Compound & Space group & Method & Result & measured \\
\hline
MgTi$_3$Ru$_4$ & No. 166 & DFT-r2SCAN & theoretical density 8.240 g/cm³; mean NN distance 2.612 Å; unit-cell parameter a 4.349 Å; cell length c 21.12 Å; average of the 14 shortest interatomic distances from the Ru site 2.833 Å & - \\
ordered Hf$_{0.5}$Ti$_{0.5}$ZrO & No. 1 & DFT-r2SCAN & theoretical density 8.174 g/cm³; mean NN distance 2.237 Å; unit-cell parameter a 6.012 Å; lattice parameter b 6.013 Å; cell length c 6.367 Å & - \\
Hg2NI & P63/mmc & DFT-HSE06 & theoretical density 7.905 g/cm³; mean NN distance 2.423 Å; unit-cell parameter a 6.790 Å; cell length c 11.41 Å; average first-shell bond length around the I site 3.540 Å & a = 6.73, c = 11.45 Å (diffraction) \\
ordered CdS$_{0.75}$Se$_{0.25}$ & No. 7 & DFT-HSE06 & theoretical density 4.915 g/cm³; mean NN distance 2.561 Å; unit-cell parameter a 6.856 Å; lattice parameter b 8.435 Å; cell length c 7.300 Å; lattice angle β of the conventional cell 90.00 degrees & - \\